According to PBE, a surface of NC–Si–O–Si–CN dimers strained by +0.5% has a strain and crowding energy of 0.97 eV per dimer and an ionisation energy of 8.29 eV.
At the r²SCAN level, BaBiCsF6 [Cmcm, orthorhombic] shows a volume of 19.2 Å³ per atom.
At the band-to-band tunnelling in the simulated diode, from HSE06-matched PBE bands level, 1.15 µm of AlGaP2, doped to 1e15 cm⁻³ (remark: an upper limit) shows a log10 of the tunnelling current at breakdown of -20 A/cm².
At the r²SCAN level, F7ScZr [Cmmm, orthorhombic] shows a net magnetic moment of 0.00 μB per atom.
According to VASP (HSE06) and PyCCE, the NV⁻ center in 3C-SiC with 5% ¹³C and 4.7% ²⁹Si under (+0.8, +0.8, 0)% strain has a nuclear memories per centre of 1.09, a Ramsey time T2* of 1.17 µs and a Hahn-echo time T2 of 0.860 ms.
According to VASP (PBE), Ge in Si(001) under −3.7% strain exposed to H at Δμ_H = −0.12 eV has a surface energy of 0.340 J/m², a clearing potential of -0.905 eV, a mean surface stress of 0.858 N/m, a distance to a phase boundary of 0.056 eV and a segregation energy of -0.0333 eV.
At the VASP (PBE, half hole) level, the S-bridged dimer configuration HO–Si(O)–S–Si(O)(O)–NH2 with +0.5% applied strain shows a O 1s shift of -0.61 eV and a Si 2p shift of the right atom of 2.81 eV.
At the HSE06, with the vacuum from r2SCAN+rVV10 level, an Al3P2Se2Tl(001) slab [I-4m2, tetragonal] shows an ionisation energy by HSE06 of 4.30 eV and an electron affinity by HSE06 at the most stable face of 2.11 eV.
At the PBE level, BaGaLa [Cmcm, orthorhombic] shows a formation energy of -0.34 eV per atom.
At the r²SCAN level, the H interstitial (H(i)) in rhombohedral perovskite lanthanum aluminum oxide shows a binding energy of one added H atom of -3.60 eV, a volume that one added H atom takes up of 4.6 Å³ and a change of the cell's net moment with one H atom added of 0.86 μB.
At the r2SCAN+U level, a neutral O vacancy (V(O)) in MoO6Te [R-3, rhombohedral] shows a change of the net moment by a vacancy of 0.00 μB.
At the r²SCAN level, Fe5Ge2TiV2 [R-3m, rhombohedral] shows a largest atomic moment of 2.11 μB, a magnetisation of 0.00 T, a size of the spin polarisation at Fermi level of 0.0 % and a lead of parallel spins over the best other order of -68 meV per magnetic atom.
According to r2SCAN+rVV10, a CsCuH2S2(111) slab [P2_1/c, monoclinic] has a surface energy of 0.17 J/m².
At the PBE level, La2Tl [P6_3/mmc, hexagonal] shows a net magnetic moment of 0.11 μB per atom.
At the r2SCAN+D4 level, zirconium(IV) telluride (ZrTe2) [P6_3mc, hexagonal] shows a formation energy of -1.06 eV per atom. Experiment gives ZrTe2 (P-3m1) a formation enthalpy of -294.1 kJ/mol, or -1.016 eV/atom (powder, 298.15 K, fluorine combustion calorimetry).
At the r²SCAN level, an AsBaRu2Si(001) slab [I4mm, tetragonal] (different surface termination) shows a surface energy of 0.91 J/m².